{"compound": "La2Ni2Si", "space_group": "Immm, #71", "method": "DFT-r2SCAN", "free-carrier plasma energy without interband screening [eV]": 2.97, "smallest principal Drude plasma energy ħω_p [eV]": 2.42, "ħω of the lowest plasmon [eV]": 12.95, "Q_LSP (−ε′/ε″) at 633 nm": 0.06, "absorptance averaged over the solar spectrum in the opaque limit [%]": 42, "fraction of daylight transmitted by a 10-nm-thick film [%]": 23}
{"compound": "Mg3Ag4Ga", "space_group": "I4/mmm", "method": "DFT-r2SCAN", "free-carrier plasma energy without interband screening [eV]": 6.97, "smallest principal Drude plasma energy ħω_p [eV]": 5.98, "ħω of the lowest plasmon [eV]": 8.85, "Q_LSP (−ε′/ε″) at 633 nm": 0.38, "absorptance averaged over the solar spectrum in the opaque limit [%]": 25, "fraction of daylight transmitted by a 10-nm-thick film [%]": 17}
{"compound": "Ca3YSc3Te8", "space_group": "R-3m, #166", "method": "r2SCAN+rVV10", "free-carrier plasma energy without interband screening [eV]": 2.69, "smallest principal Drude plasma energy ħω_p [eV]": 2.29, "ħω of the lowest plasmon [eV]": 1.03, "extent of the optically clear region above the plasmon energy [eV]": 0.80, "absorptance averaged over the solar spectrum in the opaque limit [%]": 71, "fraction of daylight transmitted by a 10-nm-thick film [%]": 54}
{"compound": "Ag3Au4Ge", "space_group": "I4/mmm, #139", "method": "DFT-r2SCAN", "free-carrier plasma energy without interband screening [eV]": 6.22, "smallest principal Drude plasma energy ħω_p [eV]": 5.47, "Q_LSP (−ε′/ε″) at 633 nm": 0.90, "absorptance averaged over the solar spectrum in the opaque limit [%]": 26, "fraction of daylight transmitted by a 10-nm-thick film [%]": 26, "spectral extent of optical hyperbolicity [eV]": 0.00}
{"compound": "cobalt metal (Co)", "space_group": "P6/mmm, #191", "method": "DFT-r2SCAN", "free-carrier plasma energy without interband screening [eV]": 6.69, "smallest principal Drude plasma energy ħω_p [eV]": 6.53, "ħω of the lowest plasmon [eV]": 14.52, "Q_LSP (−ε′/ε″) at 633 nm": 0.55, "absorptance averaged over the solar spectrum in the opaque limit [%]": 30, "fraction of daylight transmitted by a 10-nm-thick film [%]": 15, "experiment": "Co (P63/mmc): plasma energy = 3.97 eV (Drude fit by eye to infrared optical constants)"}
{"compound": "CrMnCo2", "space_group": "P4/mmm, #123", "method": "DFT-r2SCAN", "free-carrier plasma energy without interband screening [eV]": 4.12, "smallest principal Drude plasma energy ħω_p [eV]": 4.02, "ħω of the lowest plasmon [eV]": 12.57, "absorptance averaged over the solar spectrum in the opaque limit [%]": 41, "fraction of daylight transmitted by a 10-nm-thick film [%]": 10, "spectral extent of optical hyperbolicity [eV]": 0.00}
{"compound": "Zr4InSn", "space_group": "P4/mcc, #124", "method": "DFT-r2SCAN", "free-carrier plasma energy without interband screening [eV]": 3.16, "smallest principal Drude plasma energy ħω_p [eV]": 2.76, "ħω of the lowest plasmon [eV]": 15.14, "absorptance averaged over the solar spectrum in the opaque limit [%]": 46, "fraction of daylight transmitted by a 10-nm-thick film [%]": 25, "spectral extent of optical hyperbolicity [eV]": 0.00}
{"compound": "Ag3In4", "space_group": "P6/mmm, #191", "method": "DFT-r2SCAN", "free-carrier plasma energy without interband screening [eV]": 7.40, "smallest principal Drude plasma energy ħω_p [eV]": 6.76, "ħω of the lowest plasmon [eV]": 10.13, "Q_LSP (−ε′/ε″) at 633 nm": 2.0, "absorptance averaged over the solar spectrum in the opaque limit [%]": 15, "fraction of daylight transmitted by a 10-nm-thick film [%]": 20}
{"compound": "Th(BH4)3", "space_group": "Fm-3c", "method": "DFT-r2SCAN", "free-carrier plasma energy without interband screening [eV]": 1.81, "ħω of the lowest plasmon [eV]": 1.95, "extent of the optically clear region above the plasmon energy [eV]": 4.00, "absorptance averaged over the solar spectrum in the opaque limit [%]": 72, "fraction of daylight transmitted by a 10-nm-thick film [%]": 99, "absorptive part ε_2 of the interband dielectric function averaged from 800 to 2500 nm": 5.2}
{"compound": "MoCrCo2", "space_group": "P4/mmm, #123", "method": "DFT-r2SCAN", "free-carrier plasma energy without interband screening [eV]": 5.24, "smallest principal Drude plasma energy ħω_p [eV]": 4.77, "ħω of the lowest plasmon [eV]": 9.67, "absorptance averaged over the solar spectrum in the opaque limit [%]": 36, "fraction of daylight transmitted by a 10-nm-thick film [%]": 11, "spectral extent of optical hyperbolicity [eV]": 0.00}
{"compound": "La6Ir2Se3S", "space_group": "C2/m, #12", "method": "r2SCAN+rVV10", "free-carrier plasma energy without interband screening [eV]": 2.05, "smallest principal Drude plasma energy ħω_p [eV]": 1.49, "ħω of the lowest plasmon [eV]": 11.62, "absorptance averaged over the solar spectrum in the opaque limit [%]": 63, "fraction of daylight transmitted by a 10-nm-thick film [%]": 63, "spectral extent of optical hyperbolicity [eV]": 0.00}
{"compound": "ScZnIn", "space_group": "P63mc", "method": "DFT-r2SCAN", "free-carrier plasma energy without interband screening [eV]": 2.40, "smallest principal Drude plasma energy ħω_p [eV]": 1.65, "ħω of the lowest plasmon [eV]": 12.87, "Q_LSP (−ε′/ε″) at 633 nm": 0.06, "absorptance averaged over the solar spectrum in the opaque limit [%]": 46, "fraction of daylight transmitted by a 10-nm-thick film [%]": 28}
{"compound": "Sr2TlSi2", "space_group": "Cmmm", "method": "DFT-r2SCAN", "free-carrier plasma energy without interband screening [eV]": 4.40, "smallest principal Drude plasma energy ħω_p [eV]": 3.63, "ħω of the lowest plasmon [eV]": 11.43, "Q_LSP (−ε′/ε″) at 633 nm": 0.03, "absorptance averaged over the solar spectrum in the opaque limit [%]": 50, "fraction of daylight transmitted by a 10-nm-thick film [%]": 41}
{"compound": "Sc3Pt2Si4", "space_group": "C2/m, #12", "method": "DFT-r2SCAN", "free-carrier plasma energy without interband screening [eV]": 3.09, "smallest principal Drude plasma energy ħω_p [eV]": 2.41, "ħω of the lowest plasmon [eV]": 17.46, "absorptance averaged over the solar spectrum in the opaque limit [%]": 45, "fraction of daylight transmitted by a 10-nm-thick film [%]": 25, "spectral extent of optical hyperbolicity [eV]": 0.00}
{"compound": "Y2CuGaGe2", "space_group": "Pmm2, #25", "method": "DFT-r2SCAN", "free-carrier plasma energy without interband screening [eV]": 3.75, "smallest principal Drude plasma energy ħω_p [eV]": 3.55, "ħω of the lowest plasmon [eV]": 14.83, "absorptance averaged over the solar spectrum in the opaque limit [%]": 50, "fraction of daylight transmitted by a 10-nm-thick film [%]": 27, "spectral extent of optical hyperbolicity [eV]": 0.00}
{"compound": "La2PtSn3", "space_group": "Pmm2, #25", "method": "DFT-r2SCAN", "free-carrier plasma energy without interband screening [eV]": 2.65, "smallest principal Drude plasma energy ħω_p [eV]": 2.23, "ħω of the lowest plasmon [eV]": 12.41, "absorptance averaged over the solar spectrum in the opaque limit [%]": 47, "fraction of daylight transmitted by a 10-nm-thick film [%]": 27, "spectral extent of optical hyperbolicity [eV]": 0.00}